Computed values

Task: estimate the r²SCAN result for Ca4Cu3Ga in Amm2.
Answer: calculated band gap 0.00 eV

Task: estimate the r²SCAN result for Ag₅Cu in #12.
Answer: ρ_calc 10.19 g cm⁻³, decomposition energy ΔEd (compound minus competing phases) 61 meV atom⁻¹, cohesive energy 2.98 eV per atom and DOS at the Fermi level 0.26 per eV per atom

Task: estimate the PBEsol result for KN₂O₂Zr₃ in #186.
Answer: heat of formation -2.23 eV per atom

Q: What does r²SCAN+rVV10 give for SeTeW in #160?
A: The net spin moment is 0.00 μ_B/atom.

Q: What does r²SCAN give for ScHfTi2N4 in R3m?
A: The ρ_calc is 7.44 g cm⁻³, the decomposition energy ΔEd (compound minus competing phases) is 38 meV atom⁻¹, the cohesive energy is 6.85 eV per atom and the DOS at the Fermi level is 0.30 per eV per atom.

Task: estimate the PBEsol result for tantalum pentoxide (Ta₂O₅) in #12.
Answer: calculated band gap 2.10 eV
Experimentally, Ta2O5 (phase not stated) has a band gap of 4.0 eV (approximate).

Task: estimate the r²SCAN result for BiCeHf₆O₃₂Si₈ in #8 (remark: the magnetic order is undecided).
Answer: largest site-resolved magnetic moment 0.15 μ_B, volume magnetization μ0M 0.02 T and FM stabilisation energy against the most favourable competing order 0.0 meV per magnetic atom

Q: What does r²SCAN give for Ba₅KNb₈O₂₆Tl in #3?
A: The heat of formation is -2.97 eV per atom.

Q: What does r²SCAN give for the (1 0 0) Ge₁₀Rh₄Y₅ surface in #127?
A: The E_surf is 1.42 J m-2.

Q: What does r²SCAN give for F₁₅NaTa₂Zn₂ in #167?
A: The calculated band gap is 4.63 eV.

Task: estimate the r²SCAN result for Ge₁₃Ru₄Sm₃ in #115.
Answer: heat of formation -0.40 eV per atom

Q: What does PBEsol give for SrCaSi in Pnma?
A: The atomic volume is 29.2 Å³/atom.
When SrCaSi (Pnma) is measured, the volume is 30.63 Å³/atom (diffraction).